ullmannite nickel antimony sulfide was studied in PET-OMAD-S (machine-learned potential), where its bulk modulus K equals 108 GPa.

nickeline (nickel arsenide) (P63/mmc) (-2% biaxial strain in the (0001) plane) was studied in GGA-PBEsol, where its volume per atom equals 13.6 A^3/atom. When unstrained NiAs (P63/mmc) is measured, the volume is 14.07 Å³/atom (diffraction).

Within PET-OMAD-S+D3(BJ) (machine-learned potential), SnGeO4 (I-4m2) (-4.5% biaxial strain in the (100) plane, other dimensions held) is found to have an E_strain of 66.92 meV/atom and an average of the two in-plane principal stresses (tension taken as positive) of -22.09 GPa.

Within GGA-PBEsol, hexagonal Ag2CuIn (P-6m2) is found to have a direction-averaged resistivity scaling figure of merit (ρ0λ) of 10.94 10⁻¹⁶ Ω m², a (ρλ)_ab of 11.44 10⁻¹⁶ Ω m², a product of resistivity and electron mean free path along the c direction of 10.07 10⁻¹⁶ Ω m², a polycrystalline Poisson's ratio ν (Hill average) of 0.372, a polycrystalline longitudinal sound velocity of 3.740 km s⁻¹ and an aggregate shear-wave velocity VS of 1.688 km s⁻¹.

Within GGA-PBEsol, Rb2PtSi2 (P-3m1) is found to have a bulk modulus K of 23 GPa.

hcp lutetium was studied in r²SCAN, where its room-temperature resistivity equals 51.3 micro-ohm cm. Measurements on Lu (P63/mmc) find a resistivity of 58.2 μΩ cm (hcp, 298 K).

Within SCAN, B2 ruthenium monosilicide is found to have a volume per atom of 12.1 A^3/atom.

w-boron nitride (P63mc) (-0.8% biaxial strain in the (11-20) plane) was studied in PET-OMat-S (machine-learned potential), where its E_strain equals 2.382 meV/atom and its average of the two in-plane principal stresses (tension taken as positive) equals -8.182 GPa.

trigonal Zn2SSe (P3m1) was studied in GGA-PBEsol, where its volume per atom equals 20.8 A^3/atom.

TaHfC2 (R-3m) was studied in LAK, where its density of states within about 0.2 eV of the Fermi energy equals 0.246 states/eV per atom and its mean magnitude of the group velocity on the Fermi surface equals 8.389 10⁵ m/s.

Within GGA-PBEsol, tetragonal MoTaNbC3 (I4mm) is found to have a density of states within about 0.2 eV of the Fermi energy of 0.386 states/eV per atom, an arithmetic mean of the Voigt and Reuss shear moduli of 208.1 GPa, an aggregate Young's modulus Y (VRH) of 517.6 GPa, an elastic tensor component C11 of 623.1 GPa, an elastic tensor component C12 of 269.5 GPa and an elastic tensor component C13 of 126.9 GPa.

trigonal copper dialuminide (CuAl2) (P-3m1) was studied in r²SCAN, where its volume per atom equals 14.3 A^3/atom. Measurements on CuAl2 (I4/mcm) find a volume of 14.96 Å³/atom (diffraction).

Within GGA-PBEsol, alpha-tin (-1.5% biaxial strain in the (001) plane) is found to have a lowest zone-center optical phonon frequency (negative if imaginary) of 185.5 cm^-1.

Within BLYP+D3(BJ), hexagonal Li3Sb (P63/mmc) is found to have a hole effective mass (harmonic mean over directions) of 0.508 m_e.

trigonal BAlP2 (P3m1) was studied in GGA-PBEsol, where its calculated band gap equals 0.29 eV.

Within GGA-PBEsol, cubic IrSn2 (Fm-3m) is found to have a polycrystalline Poisson's ratio ν (Hill average) of 0.368, a polycrystalline longitudinal sound velocity of 4.002 km s⁻¹, an aggregate shear-wave velocity VS of 1.830 km s⁻¹ and a θD from elastic constants of 221.5 K.